Computed values

Calculations on trigonal GeBi<sub>4</sub>Te<sub>7</sub> [P-3m1, No. 164] (under biaxial strain of -3% in the (0001) plane) with r²SCAN+rVV10 yield a volume of 32.5 Å³ per atom.
Calculations on tetragonal Cs<sub>2</sub>PbCl<sub>2</sub>Br<sub>2</sub> [I4/mmm, No. 139] with SevenNet-0 (machine-learned potential) yield a volume of 42.9 Å³ per atom.
With HISS, we obtain for tetragonal K<sub>2</sub>Li<sub>2</sub>SeTe [P4mm, No. 99] (+2.4% [110] uniaxial strain) a volume of 27.5 Å³ per atom.
With r²SCAN, we obtain for hexagonal TiTe [P-6m2, No. 187] a volume of 21.3 Å³ per atom. In the lab, TiTe (P63/mmc) shows a volume of 20.34 Å³/atom (diffraction).
With LDA, we obtain for orthorhombic Sr<sub>3</sub>SiCl<sub>2</sub> [Immm, No. 71] a volume of 28.4 Å³ per atom.
Calculations on tetragonal Y<sub>4</sub>AsS<sub>3</sub> [I4/mmm, No. 139] with AM05 yield a volume of 21.3 Å³ per atom.
With BEEF-vdW, we obtain for tetragonal AgZnAsS<sub>4</sub> [I-4, No. 82] a volume of 22.9 Å³ per atom.
With SevenNet-l3i5 (machine-learned potential), we obtain for monoclinic MgPbSn<sub>4</sub>Se<sub>6</sub> [P2/m, No. 10] a volume of 27.2 Å³ per atom.